Simulation summary

[r²SCAN] CuGaWMo2O8 (space group Cmc21): elastic shear modulus = 84 GPa, Young's modulus E = 223 GPa
[r²SCAN] post-perovskite calcium metastannate: elastic shear modulus = 78 GPa, Young's modulus E = 200 GPa [observed: CaSnO3 (Pnma): shear modulus 88 GPa (powder, ultrasonic interferometry)]
[r²SCAN] ReRuB4 (space group Pmma): elastic shear modulus = 256 GPa, Young's modulus E = 612 GPa
[r2SCAN+rVV10] Na2Pb3Cl8 (space group C2/m): elastic shear modulus = 6 GPa, Young's modulus E = 17 GPa
[r²SCAN] V3WN4 (space group P-6m2): elastic shear modulus = 274 GPa, Young's modulus E = 657 GPa
[r²SCAN] NbVAl2 (space group P4/mmm): elastic shear modulus = 63.4 GPa, Young's modulus E = 166 GPa
[r2SCAN+rVV10] In7Se2S7 (space group P-3m1): elastic shear modulus = 16 GPa, Young's modulus E = 41 GPa
[r²SCAN] Mg3TiO4 (space group Pm-3m): elastic shear modulus = 119 GPa, Young's modulus E = 289 GPa